First-principles data

Compound; Space group; System; Method; Remark; Bulk modulus [GPa]; experimental value
hcp Al; P63/mmc; -; DFT-LDA; -; 81; Al (Fm-3m): bulk modulus = 70 GPa
CoFe6MnPt2; No. 99; -; PET-OMat-S (machine-learned potential); -; 178; -
MgO2Zn; No. 8; -; DFT (PBE); -; 122; -
Al2Ga2PSb3; No. 115; -; DFT (PBEsol); -; 58; -
B2 AuMg; -; -; PW91; -; 83; -
In5N6Y; No. 157; -; PET-MAD-S 1.6 (machine-learned potential); -; 130; -
V4AlTe8; F-43m; -; SevenNet-l3i5 (machine-learned potential); -; 43; -
NbMo2ReS8; Imm2; -; PET-MAD-S 1.6+D3(BJ) (machine-learned potential); -; 58; -
Ag3Al4Cu3La2; No. 38; -; PET-OMAD-S (machine-learned potential); -; 91; -
Co3CuNi4; No. 99; -; PET-OMat-S (machine-learned potential); -; 184; -
Au3Zn; Pm-3m; -; DFT (PBEsol); -; 159; -
FH2La; No. 123; -; PET-MAD-S 1.6 (machine-learned potential); -; 43; -
CdHgMgS3; No. 156; -; r2SCAN+rVV10; -; 62; -
trigonal Te; No. 154; -; DFT-LDA; -; 41; bulk modulus = 19 GPa
Cd2Mg2S3Se; No. 65; -; PET-OMAD-S (machine-learned potential); -; 74; -
cubic CuF3Rb; -; on the lattice of RbFeF3; DFT (PBEsol); -; 63; -
AlAs3Ga3Sb; No. 156; -; MACE-MPA-0 (machine-learned potential); -; 57; -
B2 TiZn; No. 221; -; DFT-LDA; -; 142; -
As5Ga7PSb; No. 160; -; PET-OMAD-S (machine-learned potential); -; 63; -
Be3CdS3Se; R3m; -; DFT (PBEsol); -; 78; -
ReNa2Cl6; R-3; -; rVV10; not the ground state; 19; -
Cd3Zn3SSe5; P3m1; -; Stillinger-Weber (force field); -; 63; -
C3NbTaW; No. 156; -; PET-OMat-S (machine-learned potential); -; 326; -
NSc; No. 186; on the lattice of InN; DFT (PBE); -; 89; NSc (Fm-3m): bulk modulus = 221 GPa (powder, synchrotron XRD in a diamond anvil cell to 53.9 GPa)